{"formula": "Ni3Sb", "sg": "#221", "xc": "DFT (PBEsol)", "mean atomic volume [Å3/atom]": 12.5, "experiment": "Ni3Sb (Pmmn): volume = 13.02 Å³/atom (diffraction)"}
{"formula": "MgZnSe2", "sg": "P-4m2", "case": "at 4 GPa", "xc": "SOGGA", "mean atomic volume [Å3/atom]": 22.6}
{"formula": "Be2CuGaSe4", "sg": "#121", "xc": "DFT (PBEsol)", "mean atomic volume [Å3/atom]": 19.1}
{"formula": "ZrNb2CN2", "sg": "#107", "xc": "r2SCAN meta-GGA", "mean atomic volume [Å3/atom]": 11.4}
{"formula": "ZnGa2GeN4", "sg": "#25", "xc": "DFT-LDA", "mean atomic volume [Å3/atom]": 11.2}
{"formula": "Hf2MoN3", "sg": "#71", "xc": "r2SCAN meta-GGA", "mean atomic volume [Å3/atom]": 11.2}
{"formula": "HfSnGe2O8", "sg": "#10", "xc": "DFT (PBEsol)", "mean atomic volume [Å3/atom]": 10.9}
{"formula": "manganese disulphide (MnS2)", "sg": "#166", "xc": "rVV10", "mean atomic volume [Å3/atom]": 18.7, "experiment": "MnS2 (Pa-3): volume = 18.76 Å³/atom (diffraction)"}
{"formula": "Rb2Cu2SeTe", "sg": "P-6m2", "xc": "DFT (PBEsol)", "mean atomic volume [Å3/atom]": 27.8}
{"formula": "ordered Ge0.125Si0.875", "sg": "#215", "case": "+1.2% uniaxial strain along [111]", "xc": "Tersoff (force field)", "mean atomic volume [Å3/atom]": 20.5}
{"formula": "Y3AgZn2", "sg": "#123", "xc": "HSE06 hybrid DFT", "mean atomic volume [Å3/atom]": 23.4}
{"formula": "Si4CGe3", "sg": "P3m1", "xc": "r2SCAN meta-GGA", "mean atomic volume [Å3/atom]": 18.5}
{"formula": "Ni6BiSb", "sg": "#65", "xc": "r2SCAN meta-GGA", "mean atomic volume [Å3/atom]": 13.1}
{"formula": "PtCu2Al", "sg": "P4/mmm", "xc": "vdW-DF3-opt1", "mean atomic volume [Å3/atom]": 12.9}
{"formula": "KAcSn2Se4", "sg": "I4/mmm", "xc": "r2SCAN meta-GGA", "mean atomic volume [Å3/atom]": 30.3}
{"formula": "NiAs-type NbS", "sg": "P63/mmc", "xc": "DFT (PBEsol)", "mean atomic volume [Å3/atom]": 15.1, "experiment": "volume = 15.42 Å³/atom (diffraction)"}
{"formula": "Sn2PbSi", "sg": "#5", "xc": "HISS", "mean atomic volume [Å3/atom]": 31.4}
{"formula": "chalcopyrite beryllium silicon nitride", "case": "-0.75% biaxial strain in the (100) plane", "xc": "DFT (PBEsol)", "mean atomic volume [Å3/atom]": 8.3, "experiment": "unstrained BeSiN2 (Pna21): volume = 8.36 Å³/atom (diffraction)"}
{"formula": "SrGaSb", "sg": "P3m1", "xc": "AM05", "mean atomic volume [Å3/atom]": 28.7}
{"formula": "CaAu2AgZn2", "sg": "#164", "case": "-2% biaxial strain in the (0001) plane", "xc": "HSE06 hybrid DFT", "mean atomic volume [Å3/atom]": 19.2}
{"formula": "Si2CGe", "sg": "#42", "case": "-1.6% uniaxial strain along [001]", "xc": "GFN1-xTB (tight binding)", "mean atomic volume [Å3/atom]": 17.6}
{"formula": "Ag3Cu", "sg": "Pmm2", "xc": "DFT-LDA", "mean atomic volume [Å3/atom]": 14.9}
{"formula": "BTaO4", "sg": "I41/amd", "xc": "DFT (PBEsol)", "mean atomic volume [Å3/atom]": 8.8, "experiment": "volume = 8.82 Å³/atom (diffraction)"}
{"formula": "CdGaAsS", "sg": "#160", "xc": "PET-OMAD-S (machine-learned potential)", "mean atomic volume [Å3/atom]": 23.6}
{"formula": "β-dicobalt diphosphate", "xc": "HSE06 hybrid DFT", "mean atomic volume [Å3/atom]": 10.9, "experiment": "volume = 11.36 Å³/atom (298 K, diffraction)"}
{"formula": "Zn3SSeTe", "sg": "#8", "xc": "MACE-MPA-0 (machine-learned potential)", "mean atomic volume [Å3/atom]": 24.3}
{"formula": "Sc4AsSe3", "sg": "#65", "case": "+2% biaxial strain in the (001) plane", "xc": "PET-OMat-S (machine-learned potential)", "mean atomic volume [Å3/atom]": 21.2}
{"formula": "CsAuPbTe2", "sg": "Cmme", "xc": "SevenNet-0 (machine-learned potential)", "mean atomic volume [Å3/atom]": 42.0}
{"formula": "LuCoPO", "sg": "#129", "xc": "DFT (PBEsol)", "mean atomic volume [Å3/atom]": 13.4}
{"formula": "NbMoV2C2", "sg": "#99", "xc": "vdW-DF3-opt1", "mean atomic volume [Å3/atom]": 11.7}
{"formula": "Sr2Au", "sg": "#58", "case": "+2.4% biaxial strain in the (010) plane", "xc": "DFT (PBEsol)", "mean atomic volume [Å3/atom]": 40.6}
{"formula": "ScPt2Cu", "sg": "#139", "xc": "r2SCAN meta-GGA", "mean atomic volume [Å3/atom]": 15.2}